DFT results

HSE06@PBE run on Y2O3, (0001) film, about 10 Å thick, with gallium in place of the outermost yttrium finished: E_vac − E_CBM = 2.12 eV
rev-vdW-DF2 run on Sn2SbS2I3 (space group Cmc2_1), sheet, layer number N = 1 finished: E_vac − E_CBM = 4.51 eV
DFT (r2SCAN) run on ordered WSe1.5Te0.5 (space group Pmc2_1), sheet, 2 ML (remark: doubtful) finished: E_vac − E_CBM = 4.22 eV
HSE06@PBE run on B2 CsI, (110) surface, 16.5-Å-thick slab finished: E_vac − E_CBM = 1.37 eV; vs experiment: CsI (Pm-3m): electron affinity = 0.1 eV
r²SCAN+rVV10 run on Y2GeI2 (space group R-3m), sheet, 2 layers finished: E_vac − E_CBM = 4.33 eV
DFT-LDA run on ordered Cd0.5Hg0.5S0.5Te0.5 (space group R3m), (11-20) surface, 4.4-Å-thick slab finished: E_vac − E_CBM = 3.91 eV
DFT (PBE) run on ordered Ga0.5Al0.5P (space group P3m1), (11-20) surface, 3.9-Å-thick slab finished: E_vac − E_CBM = 3.77 eV
HSE06@PBE run on GeS, neutral Ge vacancy in a sheet, 32-atom cell finished: E_vac − E_CBM = 5.03 eV
hybrid DFT (HSE06) run on 2H-SnS2 (space group P-3m1), sheet, 1 layer finished: E_vac − E_CBM = 4.96 eV; vs experiment: SnS2 (P-3m1): electron affinity = 4.16 eV (single crystal, 300 K, slight surface contamination, possible band bending, XPS and IPES)
DFT-LDA run on 2H-MoTe2 (space group P63/mmc), sheet, 3 layers finished: E_vac − E_CBM = 4.21 eV; vs experiment: MoTe2 (P63/mmc): electron affinity = 4.14 eV (film, 5.6 nm, UPS valence edge combined with the Tauc gap)
WC run on ordered Cd0.5Zn0.5S (space group P3m1), (11-20) surface, 3.9-Å-thick slab finished: E_vac − E_CBM = 3.23 eV
DFT-LDA run on rhombohedral WS2, sheet, 3 ML (remark: doubtful) finished: E_vac − E_CBM = 3.98 eV
rev-vdW-DF2 run on SnPb2O3 (space group P2_1/m), sheet, 2 ML finished: E_vac − E_CBM = 2.83 eV
hybrid DFT (HSE06) run on zinc-blende AlP, (110) surface, 7.7-Å-thick slab finished: E_vac − E_CBM = 4.18 eV
DFT (PBE) run on ordered In0.4Ga0.6P (space group Cm), (010) surface, 6.0-Å-thick slab finished: E_vac − E_CBM = 4.72 eV
r²SCAN+D3(BJ)-ATM run on cubic Rb2Se, (110) surface, 23.0-Å-thick slab finished: E_vac − E_CBM = 1.49 eV